Computed values

CHGNet 0.3.0 (machine-learned potential) predicts that wurtzite AlP has a mean atomic volume of 20.9 A^3/atom.
PBEsol predicts that InGaN2 (space group R3m) (+1.2% uniaxial strain along [0001]) has a unit-cell edge length a of 3.341 angstrom, a unit-cell parameter c of 16.75 angstrom, a density of 6.541 g/cm3, a mean distance to the closest neighbouring atom of 1.998 angstrom, a minimum distance from In to its nearest neighbors of 2.111 angstrom and a longest In–neighbour distance in the first coordination sphere of 2.180 angstrom.
PBEsol gives AlB2-type ScB₂ (space group P6/mmm) (remark: doubtful; without LO-TO splitting) a highest Γ-point phonon frequency of 768 cm-1.
SCAN gives rhombohedral NaAsCO (space group R3m) a calculated direct band gap of 3.321 eV.
PBEsol predicts that TaW (space group P4/nmm) has an e-ph resistivity at 300 K (I ∥ ab) of 4.945 micro-ohm cm, a phonon contribution to the c-axis resistivity at 300 K of 5.527 micro-ohm cm, an electron-phonon coupling constant λ of 0.278 and an electronic mean free path at T = 300 K of 14.89 nm.
PBEsol gives CrB-type CaSi (space group Cmcm) a mean atomic volume of 23.0 A^3/atom. In the lab, CaSi (Cmcm) shows a volume of 24.22 Å³/atom (diffraction).
PBEsol predicts that CaBe2As2 (space group P-3m1) has a mean atomic volume of 17.3 A^3/atom.
PET-OMat-S (machine-learned potential) gives antifluorite Na₂Te a mean atomic volume of 32.9 A^3/atom. Experiment gives it a volume of 32.42 Å³/atom (diffraction).
PBEsol gives hexagonal CoTe (space group P6₃/mmc) a bulk resistivity at room temperature of 18.3 micro-ohm cm.
LDA predicts that wurtzite ZnTe has a mean atomic volume of 27.3 A^3/atom. Experimentally, it has a volume of 27.59 Å³/atom (diffraction).
PET-OMAD-S (machine-learned potential) predicts that cubic ordered Sr₀.₇₅Ca₀.₂₅Te (space group Pm3̄m) has a compression modulus of 35 GPa.
PBEsol gives 2H-SiC (+3% (0001) biaxial strain, out-of-plane dimension fixed) a mean distance to the closest neighbouring atom of 1.911 angstrom, a minimum distance from Si to its nearest neighbors of 1.911 angstrom and a longest Si–neighbour distance in the first coordination sphere of 1.929 angstrom.